Nb2GaC (space group R-3m) / WC / electronic DOS in a window of about ±0.2 eV centered on the Fermi energy 0.439 states/eV per atom / Fermi-surface average of vF 4.883 10⁵ m/s / relative total energy (R3m phase taken as zero) 74.89 meV per atom
Pd (space group Fm-3m), +1.6% uniaxial strain along [111] / EAM (force field) / mean atomic volume 14.8 Å^3/atom; vs measured: unstrained Pd (Fm-3m): volume = 14.71 Å³/atom (diffraction)